DFT results

With HSE06, we obtain for CsNaZnS2 (I-4m2) a c13 of 12.79 GPa, a c33 of 37.38 GPa, a c44 of 8.74 GPa, a VRH Poisson's ratio of 0.274, an aggregate compressional wave velocity VP of 3.472 km s⁻¹ and an aggregate shear-wave velocity VS of 1.937 km s⁻¹.
Calculations on K2TeBr4 (I4/mmm) with LDA yield a c13 of 6.19 GPa, a c33 of 23.12 GPa, a c44 of 6.14 GPa, a VRH Poisson's ratio of 0.280, an aggregate compressional wave velocity VP of 2.667 km s⁻¹ and an aggregate shear-wave velocity VS of 1.475 km s⁻¹.
With HISS, we obtain for HfIn₂Tl (I4̄m2) a c13 of 49.28 GPa, a c33 of 139.1 GPa, a c44 of 44.04 GPa, a VRH Poisson's ratio of 0.270, an aggregate compressional wave velocity VP of 3.580 km s⁻¹ and an aggregate shear-wave velocity VS of 2.011 km s⁻¹.
Calculations on Sr₂CaTe₃ (P3̄m1) with r²SCAN yield a c13 of 24.83 GPa, a c33 of 60.31 GPa, a c44 of 29.92 GPa, a VRH Poisson's ratio of 0.235, an aggregate compressional wave velocity VP of 3.841 km s⁻¹ and an aggregate shear-wave velocity VS of 2.260 km s⁻¹.
Calculations on Mg₅SSe₄ (R3m) with PBEsol yield a c13 of 33.73 GPa, a c33 of 80.89 GPa, a c44 of 13.23 GPa, a VRH Poisson's ratio of 0.357, an aggregate compressional wave velocity VP of 4.774 km s⁻¹ and an aggregate shear-wave velocity VS of 2.249 km s⁻¹.
With PBEsol, we obtain for Ti₂Ni₂GeSi (R3m) a c13 of 96.00 GPa, a c33 of 306.2 GPa, a c44 of 91.01 GPa, a VRH Poisson's ratio of 0.258, an aggregate compressional wave velocity VP of 6.955 km s⁻¹ and an aggregate shear-wave velocity VS of 3.974 km s⁻¹.
With PBEsol, we obtain for Cd₃Zn₃S₂Se₄ (P3m1) a c13 of 41.16 GPa, a c33 of 112.5 GPa, a c44 of 17.37 GPa, a VRH Poisson's ratio of 0.345, an aggregate compressional wave velocity VP of 4.070 km s⁻¹ and an aggregate shear-wave velocity VS of 1.979 km s⁻¹.
With PBEsol, we obtain for Rh₃Sb (I4/mmm) a c13 of 193.9 GPa, a c33 of 327.8 GPa, a c44 of 99.55 GPa, a Drude plasma energy ħω_p averaged over directions of 4.623 eV, an unscreened plasma energy in the basal plane of 4.569 eV and an intraband plasma frequency ωp (E ∥ c) of 4.730 eV.
Calculations on CsAg₂ScP₂O₈ (P3̄m1) with HSE12 yield a c13 of 53.77 GPa, a c33 of 94.39 GPa, a c44 of 45.51 GPa, a VRH Poisson's ratio of 0.282, an aggregate compressional wave velocity VP of 5.265 km s⁻¹ and an aggregate shear-wave velocity VS of 2.900 km s⁻¹.
Calculations on Ti2ZnSn (P4/mmm) with HSEsol yield a c13 of 90.05 GPa, a c33 of 203.0 GPa, a c44 of 112.6 GPa, a VRH Poisson's ratio of 0.239, an aggregate compressional wave velocity VP of 5.769 km s⁻¹ and an aggregate shear-wave velocity VS of 3.377 km s⁻¹.
With HSE06, we obtain for NiAg₃ (P4/mmm) a c13 of 101.0 GPa, a c33 of 116.5 GPa, a c44 of 58.40 GPa, a VRH Poisson's ratio of 0.367, an aggregate compressional wave velocity VP of 3.813 km s⁻¹ and an aggregate shear-wave velocity VS of 1.747 km s⁻¹.
With PBEsol, we obtain for Ca₂LaTaO₆ (R3̄) a c13 of 74.48 GPa, a c33 of 193.1 GPa, a c44 of 58.62 GPa, a VRH Poisson's ratio of 0.295, an aggregate compressional wave velocity VP of 6.120 km s⁻¹ and an aggregate shear-wave velocity VS of 3.301 km s⁻¹.
With PBEsol, we obtain for Li2GaBS4 (I-4) a c13 of 49.98 GPa, a c33 of 71.54 GPa, a c44 of 43.19 GPa, a VRH Poisson's ratio of 0.294, an aggregate compressional wave velocity VP of 5.893 km s⁻¹ and an aggregate shear-wave velocity VS of 3.185 km s⁻¹.
Calculations on Ga2Al2BP5 (R3m) with PBEsol yield a c13 of 49.16 GPa, a c33 of 205.1 GPa, a c44 of 47.30 GPa, a VRH Poisson's ratio of 0.262, a Vickers hardness predicted by an empirical model of 7.984 GPa and an aggregate compressional wave velocity VP of 7.135 km s⁻¹.
Calculations on Zr₂Sn₃S₁₀ (P3̄m1) with rVV10 yield a c13 of 13.73 GPa, a c33 of 36.89 GPa, a c44 of 9.47 GPa and a VRH Poisson's ratio of 0.254.
With PBEsol, we obtain for RaAs2O6 (P-31m) a c13 of 54.89 GPa, a c33 of 160.2 GPa, a c44 of 40.28 GPa, a VRH Poisson's ratio of 0.292, an aggregate compressional wave velocity VP of 5.438 km s⁻¹ and an aggregate shear-wave velocity VS of 2.946 km s⁻¹.
Calculations on Ca4N2HI (R-3m) with PBEsol yield a c13 of 23.51 GPa, a c33 of 81.91 GPa, a c44 of 30.74 GPa, a VRH Poisson's ratio of 0.217, an aggregate compressional wave velocity VP of 5.506 km s⁻¹ and an aggregate shear-wave velocity VS of 3.308 km s⁻¹.
With PBEsol, we obtain for ZrIrRhIn (I4̄m2) a c13 of 165.9 GPa, a c33 of 296.1 GPa, a c44 of 102.3 GPa, a Drude plasma energy ħω_p averaged over directions of 4.792 eV, an unscreened plasma energy in the basal plane of 1.939 eV and an intraband plasma frequency ωp (E ∥ c) of 7.834 eV.
With PBEsol, we obtain for Sc₂InY₃N₆ (P3̄m1) a c13 of 94.60 GPa, a c33 of 353.9 GPa, a c44 of 106.7 GPa, a VRH Poisson's ratio of 0.235, an aggregate compressional wave velocity VP of 7.580 km s⁻¹ and an aggregate shear-wave velocity VS of 4.459 km s⁻¹.
With PBEsol, we obtain for Na2CaSnCl6 (R3) a c13 of 20.41 GPa, a c33 of 32.06 GPa, a c44 of 11.77 GPa, a VRH Poisson's ratio of 0.344, an aggregate compressional wave velocity VP of 3.791 km s⁻¹ and an aggregate shear-wave velocity VS of 1.849 km s⁻¹.
Calculations on PtAgCu2 (I4/mmm) with PBEsol yield a c13 of 171.6 GPa, a c33 of 191.1 GPa, a c44 of 101.6 GPa, a Drude plasma energy ħω_p averaged over directions of 6.426 eV, an unscreened plasma energy in the basal plane of 6.059 eV and an intraband plasma frequency ωp (E ∥ c) of 7.104 eV.
Calculations on CsBrF2 (R-3m) with vdW-DF-cx yield a c13 of 13.55 GPa, a c33 of 45.69 GPa, a c44 of 12.96 GPa, a VRH Poisson's ratio of 0.263, an aggregate compressional wave velocity VP of 2.796 km s⁻¹ and an aggregate shear-wave velocity VS of 1.586 km s⁻¹.
With BEEF-vdW, we obtain for strontium carbonate (R3m) a c13 of 24.32 GPa, a c33 of 49.16 GPa, a c44 of 19.34 GPa, a VRH Poisson's ratio of 0.257, an aggregate compressional wave velocity VP of 4.844 km s⁻¹ and an aggregate shear-wave velocity VS of 2.772 km s⁻¹. As measured, SrCO3 (Pnma) has a longitudinal speed of sound of 5.3 km/s (isotropic average from Brillouin elastic constants) and a transverse speed of sound of 2.8 km/s (isotropic average from Brillouin elastic constants).
With PBEsol, we obtain for Ti₂ZnGe (I4/mmm) a c13 of 103.5 GPa, a c33 of 201.1 GPa, a c44 of 114.4 GPa, a Drude plasma energy ħω_p averaged over directions of 4.253 eV, an unscreened plasma energy in the basal plane of 4.516 eV and an intraband plasma frequency ωp (E ∥ c) of 3.672 eV.
Calculations on HgZn₂S₃ (P6₃mc) with PBEsol yield a c13 of 48.01 GPa, a c33 of 137.7 GPa, a c44 of 22.34 GPa, a VRH Poisson's ratio of 0.336, an aggregate compressional wave velocity VP of 4.309 km s⁻¹ and an aggregate shear-wave velocity VS of 2.142 km s⁻¹.
Calculations on LaZrPO₆ (P312) with PBEsol yield a c13 of 99.30 GPa, a c33 of 188.0 GPa, a c44 of 57.76 GPa, a VRH Poisson's ratio of 0.331, an aggregate compressional wave velocity VP of 6.764 km s⁻¹ and an aggregate shear-wave velocity VS of 3.397 km s⁻¹.
Calculations on Ba₄SrTe₅ (R3̄m) with PBEsol yield a c13 of 25.03 GPa, a c33 of 48.49 GPa, a c44 of 27.30 GPa, a VRH Poisson's ratio of 0.263, an aggregate compressional wave velocity VP of 3.316 km s⁻¹ and an aggregate shear-wave velocity VS of 1.880 km s⁻¹.
With r²SCAN, we obtain for CoPt4Ni (P4/mmm) a c13 of 185.4 GPa, a c33 of 318.9 GPa, a c44 of 111.2 GPa, a max. atomic spin moment ms of 2.232 μB, a VRH Poisson's ratio of 0.319 and an aggregate compressional wave velocity VP of 4.607 km s⁻¹.
Calculations on CsNaZn₂Sb₂ (P3̄m1) with PBEsol yield a c13 of 11.31 GPa, a c33 of 23.07 GPa, a c44 of 13.66 GPa, a VRH Poisson's ratio of 0.212, an aggregate compressional wave velocity VP of 3.255 km s⁻¹ and an aggregate shear-wave velocity VS of 1.967 km s⁻¹.
Calculations on MgGa₂GeN₄ (I4̄2m) with PBEsol yield a c13 of 142.2 GPa, a c33 of 227.7 GPa, a c44 of 140.8 GPa, a VRH Poisson's ratio of 0.272, an aggregate compressional wave velocity VP of 7.516 km s⁻¹ and an aggregate shear-wave velocity VS of 4.204 km s⁻¹.
Calculations on Ni₂WCu (P4/mmm) with r²SCAN yield a c13 of 193.6 GPa, a c33 of 243.8 GPa, a c44 of 146.7 GPa, a VRH Poisson's ratio of 0.323, an aggregate compressional wave velocity VP of 5.246 km s⁻¹ and an aggregate shear-wave velocity VS of 2.683 km s⁻¹.
Calculations on Ca2HgI4 (R-3m) with rVV10 yield a c13 of 8.83 GPa, a c33 of 19.64 GPa, a c44 of 6.60 GPa and a VRH Poisson's ratio of 0.277.